Computed values

r2SCAN+rVV10 run on TiB (space group Cmcm), no spin finished: volume = 10.5 Å³/atom [experiment: TiB (Pnma): volume = 10.67 Å³/atom (diffraction)]
r2SCAN+rVV10 run on cesium potassium sulfide CsK3S4 (space group P-3m1, no. 164) finished: magnetic moment = 0.00 μB/atom
PET-MAD, by classical dynamics run on SrHgCdF6 (space group P3m1), element: F, temperature: 800, vacancies: 0 (remark: the mean slope of a curved Arrhenius plot) finished: activation energy of F's diffusion in the perfect crystal, in dynamics under a universal potential = 0.48 eV
PBEsol against the same mixture run on Ni2Si (space group Pnma), compare: mixture finished: energy in PBEsol above the mixture of its competing phases = -46 meV per atom
DFT-r2SCAN run on Ac2PtAg intermetallic (space group Pmc21, no. 26) finished: volume = 29.5 Å³/atom
r2SCAN+rVV10 run on Ba2CuO2At (space group Pmmn, no. 59) finished: formation energy = -2.08 eV/atom
r2SCAN+rVV10 run on calcium gold oxide CaAu2O4 (space group I41/a, no. 88) finished: formation energy = -1.28 eV/atom
r2SCAN+U run on Ag6Cr2O9 (space group Fm-3m) finished: magnetic moment = 0.00 μB/atom